Measurements on AlBO3 (R-3c) find a volume of 7.91 Å³/atom (diffraction) and a bulk modulus of 207.2 GPa (synchrotron powder XRD in a diamond anvil cell at room temperature). Calculations on AlBO3 (C2/c) with AFQMC on the volume (with the RPA's size correction) yield a V$_{AFQMC}$ of 7.50 A^3/atom, a relative AFQMC correction to the equilibrium volume of 0.1 % and an AFQMC bulk modulus of 256 GPa.

Calculations on LuMn$_{2}$Ge$_{2}$ (I4/mmm) with r2SCAN yield an atomic volume of 17.2 A^3/atom.

With r2SCAN+rVV10, we obtain for Rh$_{5}$As$_{2}$ (P4/nmm) (remark: the magnetic order is undecided) a largest local moment of 0.81 μB, a spontaneous magnetization of 0.00 T, a magnitude of the spin polarization at the Fermi level of 0.00 % and a FM stabilisation energy against the most favourable competing order of -1 meV per magnetic atom.

With r2SCAN, we obtain for a (121)-oriented surface of AuInSe$_{2}$ (P4$_{2}$/m) a surface formation energy of 0.25 J/m².

Calculations on Ni$_{2}$HfZrS$_{6}$ (R3) with r2SCAN+rVV10 yield an atomic volume of 18.8 A^3/atom.

Calculations on Ta$_{2}$MoO$_{7}$ (Pnna) with r2SCAN+U+rVV10 (remark: the magnetic order is undecided) yield a net magnetic moment μ of 0.20 μ_B/atom.

With r2SCAN, we obtain for WFe$_{3}$Pd$_{4}$ (I4/mmm) a shear modulus of 92 GPa and an E-modulus of 238 GPa.

Calculations on Li2InAlTe4 (Pc) with r2SCAN+rVV10 yield a ρ of 4.43 g/cm3, a decomposition energy (negative if stable) of 2 meV atom⁻¹ and a cohesive energy per atom of 3.24 eV per atom.

With r2SCAN, we obtain for Ca$_{2}$MgO$_{3}$ (Cmc2$_{1}$) a formation energy of -3.08 eV per atom.

With AFQMC on the volume (against r2SCAN), we obtain for antiperovskite Rb$_{3}$AuO (Pm$\bar{3}$m) a relative AFQMC correction to the equilibrium volume of -0.8 %.

With r2SCAN, we obtain for Ba$_{4}$Zn$_{3}$Fe$_{2}$Si$_{3}$O$_{16}$ (P1) a B$_{0}$ of 83 GPa.

Calculations on NbWO4 (P21) with r2SCAN yield a calculated energy gap of 0.17 eV.

Calculations on Sr$_{5}$Mo$_{3}$O$_{12}$ (P2$_{1}$/c) with r2SCAN yield an atomic volume of 13.6 A^3/atom.

Calculations on W$_{2}$RuSi$_{3}$ (Pnma) with r2SCAN yield an atomic volume of 14.5 A^3/atom.

With r2SCAN+U, we obtain for BeMnO$_{3}$ (R$\bar{3}$) a ρ of 4.20 g/cm3 and a decomposition energy (negative if stable) of 168 meV atom⁻¹.

Calculations on ZrIn$_{2}$ (I4$_{1}$/amd) with r2SCAN yield an atomic volume of 22.1 A^3/atom.